Simulation summary

1. NaLi2MoF6 in R-3: WC hole mass (harmonic mean over directions) 8.751 m_e
2. pyrite-type NiF2, spins tetrahedral: HSE06 computed smallest direct gap 5.776 eV, largest spin moment on one atom 1.794 μB, energy relative to the parallel start -8.525 meV per Ni atom [experimental value: NiF2 (P42/mnm): band gap = 9.0 eV; NiF2 (tetragonal, P42/mnm): ordered moment = 2 μB (for Ni, 23 K)]
3. Bi3Sn2Au6Sb in Amm2, +0.8% uniaxial strain along [001]: vdW-DF2 density of states within about 0.4 eV of the Fermi level 0.426 states/eV per atom
4. BaGd2NiO5 in Immm: PBEsol lattice constant a 3.745 Å, lattice constant b 5.761 Å, lattice constant c 11.35 Å, density 8.009 g/cm³, mean distance to the nearest neighbour 2.204 Å [experimental value: a = 3.786, b = 5.828, c = 11.48 Å (diffraction, on the paper's own axes)]
5. Sn3PbAg2Ca2 in Cm, at 0.5 GPa: HSE06 density of states within about 0.2 eV of the Fermi level 0.289 states/eV per atom
6. Ga2ZnNi9 in P4/mmm: MS1 density of states within about 0.4 eV of the Fermi level 0.584 states/eV per atom, spin polarisation near the Fermi level -45.59 %, largest spin moment on one atom 0.479 μB
7. GaIn4Sb5 in I-4: WC (remark: doubtful: it includes the strain energy of another functional's geometry) energy of formation -0.08 eV per atom
8. SnZrS4 in C2/m: LDA volume 21.5 Å³ per atom